[r²SCAN] LaGaSe2 in Pm: total magnetic moment per atom = 0.00 μB per atom
[r2SCANh] RaPb7Zr4Ti4O24 in Fmm2: total magnetic moment per atom = 0.00 μB per atom
[r2SCANh] CaMg3Zn12Se16 in I-4m2: total magnetic moment per atom = 0.00 μB per atom
[r2SCAN+rVV10] Bi25O38 in P1 (remark: the magnetic order is undecided): total magnetic moment per atom = 0.02 μB per atom
[HSE] LaVO4 in P21/c: total magnetic moment per atom = 0.00 μB per atom
[r2SCAN+rVV10] MnGaF5 in C2/c: total magnetic moment per atom = 0.00 μB per atom
[r2SCAN+rVV10] NaNi2In9 in P6/mmm: total magnetic moment per atom = 0.00 μB per atom
[r²SCAN] GaAsO2 in P63/mmc: total magnetic moment per atom = 0.00 μB per atom
[r2SCANh] AgCuHgSnSe4 in I-4: total magnetic moment per atom = 0.00 μB per atom
[r²SCAN] Ta2As4O11 in P-1: total magnetic moment per atom = 0.00 μB per atom
[r²SCAN] Sr8Fe3N8 in C2/m (remark: the magnetic order is undecided): total magnetic moment per atom = 0.00 μB per atom
[r2SCAN+rVV10] Hg7Cd8TcTe8S8 in P1: total magnetic moment per atom = 0.00 μB per atom
[r²SCAN] Nb2Mn3Al in P63/mmc: total magnetic moment per atom = 0.00 μB per atom
[r²SCAN] ErPd2Si2 in I4/mmm (remark: 4f moments left out): total magnetic moment per atom = 0.00 μB per atom; vs measured: saturation moment per atom 1.52 μB (single crystal, in a saturating field, along c, 1.8 K, vibrating-sample magnetometry at 120 kOe along the easy c axis)
[r²SCAN] HfTa3C2 in P-3m1: total magnetic moment per atom = 0.00 μB per atom
[r2SCAN+U+rVV10] VMo2O6 in P42/mnm: total magnetic moment per atom = 0.56 μB per atom
[r²SCAN] Fe3Si in Fm-3m: total magnetic moment per atom = 1.64 μB per atom; vs measured: saturation moment per atom 1.2 μB (DO3, extrapolated to 0 K)
[r2SCANh] Ag16Cu8SbP7S32 in I-4: total magnetic moment per atom = 0.00 μB per atom
[r2SCANh] CuBS2 in I-42d: total magnetic moment per atom = 0.00 μB per atom
[r²SCAN] CaMg3Ag2 in P6/mmm: total magnetic moment per atom = 0.00 μB per atom
[r²SCAN] MnCu48Sn15 in Fmm2 (remark: the magnetic order is undecided): total magnetic moment per atom = 0.07 μB per atom
[r²SCAN] K3TaTe2Se2 in Pnma: total magnetic moment per atom = 0.00 μB per atom
[r²SCAN] Ni6SnSb in Pmm2: total magnetic moment per atom = 0.00 μB per atom
[HSE06+D3] CdGa4As4S in R3m: total magnetic moment per atom = 0.00 μB per atom
[r²SCAN] beta-Zr2O(PO4)2: total magnetic moment per atom = 0.00 μB per atom
[r²SCAN] K2CrO3 in Cmc21 (remark: the magnetic order is undecided): total magnetic moment per atom = 0.33 μB per atom
[r2SCAN+rVV10] Y2P4O13 in C2/c: total magnetic moment per atom = 0.00 μB per atom
[r²SCAN] Ni3Pt2Sn4 in P3m1: total magnetic moment per atom = 0.00 μB per atom
[r²SCAN] Ba2ZnGe2OS6 in P-421m: total magnetic moment per atom = 0.00 μB per atom
[r2SCAN+rVV10] SrAg2SnSe4 in I222: total magnetic moment per atom = 0.00 μB per atom
[r²SCAN] Nd2Ge2O7 in Fd-3m (remark: 4f moments left out): total magnetic moment per atom = 0.00 μB per atom
[r2SCAN+U] TlMnZrF7 in Cmcm (remark: the magnetic order is undecided): total magnetic moment per atom = 0.00 μB per atom